* zinc-blende AlAs [F-43m]: PBEsol volume per atom 23 Å3/atom [experimental value: volume = 22.67 Å³/atom (diffraction)]
* orthorhombic PbTiO2S [Amm2, no. 38]: PBE volume per atom 16 Å3/atom
* NaScSTe [P2/m], Pm order with 67% unlike pairs: PET-OMAD-S (machine-learned potential) volume per atom 22 Å3/atom
* HfZrO4 [Pc], -3% biaxial strain in the (001) plane: PBEsol volume per atom 11 Å3/atom
* trigonal ordered GaTe0.25Se0.25S0.5 [P3m1, no. 156], +1.5% biaxial strain in the (0001) plane: rVV10 volume per atom 26 Å3/atom
* trigonal In2AlSb2As [P3m1, no. 156], +1.2% biaxial strain in the (0001) plane: r2SCAN volume per atom 32 Å3/atom
* Cs2K2Co3O5 [P-1]: PBE+U volume per atom 18 Å3/atom
* rhombohedral BiFeO3 [R3c, no. 161], at 10 GPa: PBEsol volume per atom 11 Å3/atom [experimental value: BiFeO3 (R3c) at ambient pressure: volume = 12.47 Å³/atom (295 K, diffraction)]
* orthorhombic Nb2CN [Imma, no. 74]: PBE volume per atom 11 Å3/atom
* tetragonal intermetallic Fe2Pt3Ni3 [P4mm, no. 99], +1% biaxial strain in the (001) plane: EAM (force field) volume per atom 12 Å3/atom
* hexagonal diamond Si [P63/mmc, no. 194]: LDA volume per atom 20 Å3/atom [experimental value: Si (Fd-3m): volume = 20.02 Å³/atom (diffraction)]
* trigonal intermetallic Lu2ScIn9 [P-3m1, no. 164], -0.8% biaxial strain in the (11-20) plane: PBE volume per atom 24 Å3/atom